First-principles data

compound & symmetry & case & theory & remark & highest-frequency Γ mode without LO–TO splitting [cm-1] & observed \\
\hline
MoNiAl2 & Fm-3m & +3% biaxial strain in the (001) plane & PBEsol & without LO-TO splitting & 318 & - \\
BaZnNiGa & R3m & - & HSE06 & without LO-TO splitting & 216 & - \\
Nb3Mn2Fe & P4/mmm & - & PBEsol & without LO-TO splitting & 267 & - \\
VNO$_{2}$F$_{6}$ & Cmmm & at 3 gigapascals & PET-OMat-S+D3(BJ) (machine-learned potential) & without LO-TO splitting & 2459 & - \\
CsPbCO$_{3}$F & P-6m2 & - & r2SCAN & without LO-TO splitting & 1423 & highest zone-centre phonon 1407 cm⁻¹ (vibrational spectroscopy) \\
Al$_{4}$NP$_{2}$Sb & P-4m2 & under biaxial strain of -0.8% in the (110) plane & MACE-MPA-0 (machine-learned potential) & without LO-TO splitting & 491 & - \\
BaPb$_{3}$Te$_{4}$ & Cmmm & - & PBEsol & without LO-TO splitting & 113 & - \\
Pb$_{3}$CdSn$_{2}$Se$_{6}$ & Amm2 & - & r2SCAN & without LO-TO splitting & 156 & - \\
Ti4RuPd & P4/mmm & -3% biaxial strain in the (001) plane & r2SCAN & without LO-TO splitting & 332 & - \\
K2HgSiSe4 & I-42m & -2.4% uniaxial strain along [001] & PBEsol & without LO-TO splitting & 390 & - \\
CoMn$_{2}$Ni & P4/mmm & - & PBEsol & not the ground state; without LO-TO splitting & 291 & - \\
H$_{3}$F$_{2}$ & P1 & at 6 gigapascals & rVV10 & without LO-TO splitting & 4398 & - \\
TiRe$_{3}$S$_{5}$Te$_{3}$ & P3m1 & - & rVV10 & without LO-TO splitting & 386 & - \\
AlB$_{2}$N$_{3}$ & P3m1 & under biaxial strain of +2% in the (11-20) plane & PBEsol & without LO-TO splitting & 1113 & - \\
FeZn$_{2}$Cu & P4/mmm & - & HSE06 & without LO-TO splitting & 226 & - \\
epsilon-FeSi-type nickel monosilicide & - & +1.2% axial strain in the [001] direction & r2SCAN & without LO-TO splitting & 390 & NiSi (Pnma): highest zone-centre phonon 398 cm⁻¹ (film, Raman scattering at room temperature) \\
NbCo$_{2}$Cu & Fm-3m & under biaxial strain of -1.5% in the (001) plane & PET-OMAD-S (machine-learned potential) & without LO-TO splitting & 241 & - \\
4H-SnS2 & P63mc & -1% biaxial strain in the (0001) plane & rev-vdW-DF2 & without LO-TO splitting & 351 & unstrained SnS2 (P-3m1): highest zone-centre phonon 339 cm⁻¹ (single crystal, room-temperature far-infrared reflectivity) \\
Sr4AgAs & P2/m & on the lattice of Ba4AgAs & r2SCAN+D3(BJ) & without LO-TO splitting & 133 & - \\
platinum(II) sulfate (PtSO$_{4}$) & I-4 & - & PET-MAD-S 1.6 (machine-learned potential) & without LO-TO splitting & 1018 & - \\
YZrCu2Sn2 & P-6m2 & - & PET-MAD-S 1.6 (machine-learned potential) & without LO-TO splitting & 217 & - \\
Tl2LiYI6 & Fm-3m & - & SevenNet-0 (machine-learned potential) & without LO-TO splitting & 157 & - \\
Ga5PAs2Sb2 & Imm2 & - & PBEsol & without LO-TO splitting & 348 & - \\
HgNi & Pm-3m & under biaxial strain of -2.25% in the (001) plane & HSE06 & without LO-TO splitting & 187 & - \\